DFT results

| Compound | Space group | Theory | Remark | Formation energy [eV atom⁻¹] | experimental value |
|---|---|---|---|---|---|
| B2 nickel titanium | Pm-3m | BEEF-vdW, with its ensemble's spread | - | -0.35 | formation enthalpy -15.9 kcal/mol (CsCl type, 298 K) |
| 3R-copper(I) aluminate | - | r²SCAN+D4 | - | -2.32 | - |
| alunite (Al<sub>3</sub>H<sub>6</sub>KO<sub>14</sub>S<sub>2</sub>) | - | HSE06 | - | -1.92 | formation enthalpy -5170 kJ/mol (alunite, 298 K) |
| wurtzite-stannite copper cadmium germanium sulfide | Pmn2<sub>1</sub> | revPBE | - | -0.37 | - |
| B3 beryllium sulphide | - | RPBE | - | -1.00 | formation enthalpy -55.8 kcal/mol (298 K) |
| trigonal calcium diiodide | P-3m1 | AM05 | it relaxed far from the starting structure | -1.61 | formation enthalpy -537 kJ/mol (298 K) |
| RbSn2Br5 | I4/mcm | optB86b-vdW | - | -1.09 | - |
| FeSiO3 | Pbca | r²SCAN | - | -2.31 | formation enthalpy -1195.2 kJ/mol, or -2.4775 eV/atom (ferrosilite, 298.15 K) |
| SmRh2 | Fd-3m | LAK | - | -0.70 | formation enthalpy -196.5 kJ/mol (direct synthesis calorimetry at 1273 K) |
| monoclinic IO<sub>7</sub>Sb<sub>5</sub> | P2<sub>1</sub>/c | HSE06+D3 | - | -1.21 | - |
| tetragonal Nd<sub>10</sub>OSe<sub>14</sub> | I4<sub>1</sub>/acd | LAK | - | -2.19 | - |
| Pb3O4 | P42/mbc | r²SCAN+D3 | - | -1.18 | formation enthalpy -1.068 eV/atom (291 K) |